Calculated properties

We ran r²SCAN+rVV10 on Si₃As₄O₁₂ in C2 and found that its density is 3.50 g/cm3, its decomposition energy (negative if stable) is 29 meV/atom and its cohesive energy per atom is 5.28 eV/atom. We ran DFT-HSE06 on LiPr₂FeO₆ in P2₁/c (remark: 4f levels left out) and found that its calculated E_g^dir is 2.80 eV. We ran r²SCAN with the gap of HSE06, with independent particles on Ca₂La₂Ag₂Se₃S₃ in Pmn2₁ and found that its thin-film extinction coefficient (k) at λ = 248 nm is 1.62 and its Re(ñ) of the film at 248 nm is 2.71. We ran r²SCAN, of the electrons alone, at long wavelengths on Ca₂Zr₇O₁₆ in C2/m and found that its birefringence δ is 0.099 and its index of refraction (n) is 2.099. When Zr₇Al₆C₁₁ in R-3m is calculated with DFT-r2SCAN, the density is 5.26 g/cm3, the decomposition energy (negative if stable) is 0 meV/atom, the cohesive energy per atom is 6.76 eV/atom and the Fermi-level density of states is 0.08 per eV per atom. When CsCuO in I4₁/acd (temperature: 300) is calculated with Boltzmann equation in PET-MAD, on a structure that the potential relaxed and DFT didn't, the coherence (tunnelling) conductivity normalised to total κ_L at 300 K (BTE, MLIP force constants) is 35.85 %, the relative weight of the four-phonon channel in the scattering of phonons that carry heat, from MLIP-based Boltzmann transport at 300 K is 18.7 %, the thermal-conductivity-weighted median phonon mean free path at 300 K from the BTE with a machine-learning interatomic potential is 10.9 nm, the a-axis lattice thermal conductivity at 300 K (BTE, machine-learned potential) is 0.54 W m⁻¹ K⁻¹, the lattice thermal conductivity along the b axis at 300 K from the Boltzmann transport equation with a machine-learning potential is 0.54 W m⁻¹ K⁻¹ and the c-axis lattice thermal conductivity at 300 K from the Boltzmann transport equation with a machine-learned potential is 0.75 W m⁻¹ K⁻¹. When YSiAsO6 in P312 (temperature: 300) is calculated with Boltzmann equation in PET-MAD, on a structure that the potential relaxed and DFT didn't, the average phonon thermal conductivity at 300 K from Boltzmann transport with an ML potential is 16.05 W m⁻¹ K⁻¹, the maximum directional lattice thermal conductivity κ_lat at T = 300 K (BTE with MLIP force constants) is 17.05 W m⁻¹ K⁻¹, the min. principal κ_L (300 K, BTE, MLIP) is 14.05 W m⁻¹ K⁻¹, the lattice thermal conductivity anisotropy ratio κ_max/κ_min at 300 K (BTE, machine-learned potential) is 1.21, the direction-averaged LTC in the isotopically pure limit at 300 K (MLP-based phonon BTE) is 16.08 W m⁻¹ K⁻¹ and the average fractional linewidth Γ/ω at T = 300 K from the phonon BTE with an ML potential is 0.91 %. When TiSiSe in P4/nmm is calculated with r²SCAN+rVV10, the formation energy is -0.97 eV/atom. When SiP in R3m is calculated with r²SCAN+rVV10, the bulk modulus B is 42 GPa. When a (01-12)-oriented surface of FeCoSi₄ in R-3m is calculated with DFT-r2SCAN, the γ_surf is 1.55 J m-2. When ScGa₂RhO₆ in P-3m1 (temperature: 300) is calculated with Boltzmann equation in the hybrid HSE06, the HSE06 lattice thermal conductivity κ_lat at 300 K, averaged over x, y and z is 27.9 W m⁻¹ K⁻¹, the smallest eigenvalue of κ_lat (HSE06, phonon BTE, T = 300 K) is 18.86 W m⁻¹ K⁻¹, the κ_L anisotropy (max/min) at 300 K from the HSE06 phonon BTE is 1.72, the HSE06-BTE average phonon linewidth normalized by frequency at 300 K is 1.52 % and the fractional contribution of the wave-like channel to κ_ph at T = 300 K (BTE, HSE06 force constants) is 1.28 %. As measured, PtTl2 (C16, I4/mcm) has a band gap of 0 eV (a metal, no gap). When PtTl2 in Fm-3m is calculated with DFT-r2SCAN, the calculated energy gap is 0.00 eV. We ran DFT-r2SCAN on a (211)-oriented surface of Sr₂PtAs₂ in Immm and found that its γ_surf is 0.72 J m-2. We ran DFT-r2SCAN on LiCaSbSiO₆ in P4₂/n and found that its calculated energy gap is 3.70 eV. We ran DFT-HSE06 on Sc(C₂H₃O₃N₂)(OH)F in Cc and found that its calculated energy gap is 6.20 eV. When Zr2Nb7Pb in P4/mmm is calculated with DFT-r2SCAN, the density is 8.83 g/cm3, the decomposition energy (negative if stable) is 75 meV/atom, the cohesive energy per atom is 5.93 eV/atom and the Fermi-level density of states is 1.08 per eV per atom. When MgAgSb (I-4c2) is measured, the volume is 22.27 Å³/atom (diffraction). When beta-MgAgSb is calculated with DFT-r2SCAN, the atomic volume is 22.2 Å³ per atom. When HgCdS4 in P21/c is calculated with r²SCAN+rVV10, the bulk modulus B is 67 GPa. We ran DFT-r2SCAN on CsAu₂In₃ in P-3m1 and found that its density is 7.68 g/cm3, its decomposition energy (negative if stable) is 51 meV/atom, its cohesive energy per atom is 2.74 eV/atom and its Fermi-level density of states is 0.27 per eV per atom. We ran r²SCAN+U on CuHgF₅ in C2/c and found that its calculated E_g^dir is 1.02 eV. When La₄Tl₃ in R-3 is calculated with DFT-r2SCAN, the formation energy is -0.47 eV/atom. When BaMgO₂ in P3₁21 is calculated with DFT-r2SCAN, the modulus of elasticity in shear is 43 GPa and the modulus of elasticity in tension is 110 GPa. When WSeS in P-3m1 is calculated with r²SCAN+D4, the density is 8.26 g/cm3 and the decomposition energy (negative if stable) is 19 meV/atom. When BeZnSi2P4 in I-4 is calculated with DFT-r2SCAN, the formation energy is -0.42 eV/atom.